Crystal; Space group; Case; experiment; Method; Remark; Result
Ag5In; C2/m; -; -; DFT (r2SCAN); -; B_0 97 GPa
Sb2Se2Te; R-3m; -; Sb2Se2Te (R3m): volume 28.79 Å³/atom (diffraction); r2SCAN+D3(BJ); -; volume 29 Å3/atom
WTiGe4; F222; -; -; HISS; -; D(E) averaged from about 0.2 eV below to about 0.2 eV above E_F 0.160 states/eV per atom
Zr2Hf; P6/mmm; -; -; r2SCAN+D3(BJ)-ATM; -; volume 22 Å3/atom
GaIn2Cu3O6; C2/m; -; -; DFT (r2SCAN); -; average of the 6 shortest interatomic distances from the Ga site 2.006 angstrom
ZnHgSTe; Pmm2; -; -; DFT (r2SCAN); -; volume 27 Å3/atom
Ti4ZnCoN2; Amm2; -; -; DFT (PBEsol); -; "D(E) averaged from about 0.4 eV below to about 0.4 eV above E_F 0.634 states/eV per atom; Γ-point frequency of the computational cell's topmost phonon branch 634.1 cm^-1"
Al2In2As3Sb; R3m; ε = +3% along [1-100], all other strain components zero; -; DFT (r2SCAN); without LO-TO splitting; highest-frequency Γ mode without LO–TO splitting 353 cm^-1
RuIrCu; P4/nmm; -; -; DFT (r2SCAN); -; volume 13 Å3/atom
Fe2Pd2Al; R-3m; -; -; DFT (PBEsol); without LO-TO splitting; highest-frequency Γ mode without LO–TO splitting 314 cm^-1
AlIn4P2N3; Imm2; -; -; DFT (PBEsol); -; B_0 106 GPa
NaHS; I4/m; -; -; G0W0+BSE; -; 589 nm refractive index with excitonic contributions included 1.973
CdPbSe2; P4/nmm; -; -; HSEsol; -; "computed minimum direct band gap 1.227 eV; direction-averaged hole mass m_h (harmonic mean) 0.243 m₀"
InSbTe3; Cmc21; -; -; r2SCAN+D3(BJ)-ATM; -; E_f -0.3 eV per atom
InCd2LiTe4; I-42m; -; -; optB88-vdW; -; "direction-averaged hole mass m_h (harmonic mean) 0.234 m₀; G_Hill 12.32 GPa; E_Hill 32.66 GPa; elastic stiffness c11 40.49 GPa; elastic stiffness c12 25.33 GPa; elastic stiffness c13 26.49 GPa"
W4Mo2C3Si3; P3m1; -; -; PET-MAD-S 1.6 (machine-learned potential); -; "G_Hill 132.6 GPa; E_Hill 338.8 GPa; elastic stiffness c11 380.6 GPa; elastic stiffness c12 160.3 GPa; elastic stiffness c13 200.5 GPa; elastic stiffness c33 408.9 GPa"
A15 PtV3; -; uniaxial [110] strain of +1.5%; unstrained PtV3 (Pm-3n): volume 13.89 Å³/atom (diffraction); MEAM (force field); -; volume 14 Å3/atom
Mg4HgZnO6; C2/m; -; -; hybrid DFT (HSE06); -; computed minimum direct band gap 2.938 eV
BaSr2Tl4O9; R32; -; -; DFT (PBEsol); doubtful: the gap is so narrow that the bands may be inverted; m_e* 0.32 m₀
KRbLiAs; F-43m; -; -; HSE12s; -; computed minimum direct band gap 0.652 eV
Hf2InS; R3m; -; -; BLYP; -; "D(E) averaged from about 0.2 eV below to about 0.2 eV above E_F 0.539 states/eV per atom; average electron speed at the Fermi level 3.974 10⁵ m/s"
AgNiSrSi2; F222; -; -; hybrid DFT (HSE06); -; computed energy gap 0.0 eV
PtRhLu; Imma; -; -; HSE12s; -; computed energy gap 0.0 eV
ZnCu2SnTe3Se; Cm; -; -; DFT (r2SCAN); -; "density 5.897 g/cm3; average nearest-neighbor distance ⟨d_NN⟩ 2.513 angstrom; unit-cell parameter a 8.488 angstrom; b-axis length 8.530 angstrom; length of lattice vector c 7.352 angstrom; angle between the a and c axes of the conventional cell 125.1 deg"
Cr3Si; Pm-3n; -3.6% biaxial strain in the (110) plane; -; hybrid DFT (HSE06); -; "D(E) averaged from about 0.2 eV below to about 0.2 eV above E_F 0.478 states/eV per atom; ΔE vs. the undeformed cell 54.83 meV atom⁻¹; mean biaxial stress (tension positive) -23.28 GPa"
Ta2NbWCu2; Cmmm; -; -; MACE-MPA-0 (machine-learned potential); doubtful: the cell is unstable against strain in DFT; B_0 184 GPa
LaSeCl; Pmmn; -; -; r2SCAN+D3(BJ); doubtful; m_e* 1.67 m₀
TlMgAlCl6; P312; -; -; hybrid DFT (HSE06); -; lowest Γ-point phonon frequency excluding acoustic modes (imaginary reported as negative) 38.82 cm^-1
NbF2Cl2; P2/c; 4.5 GPa; -; r2SCAN+D3(BJ); -; D(E) averaged from about 0.2 eV below to about 0.2 eV above E_F 0.928 states/eV per atom
R-niobium pentoxide; -; uniaxial [010] strain of -2%; -; DFT (r2SCAN); -; "longest Nb–X distance (X = first-shell neighbor) 2.226 angstrom; average lateral strain 0.641 %"
SeO2 (selenium dioxide); P42/mbc; +1.5% shear, axes [110] and [001]; -; SevenNet-0+D3(BJ) (machine-learned potential); -; "ΔE vs. the undeformed cell -0.552 meV atom⁻¹; shear stress component -0.006 GPa"
SnPd8Ge; C2/m; -; -; revTPSS; doubtful: it includes the strain energy of another functional's geometry; excess enthalpy over a mechanical mixture of Cmmm Pd4Sn and Cmmm Pd4Ge 19.77 meV atom⁻¹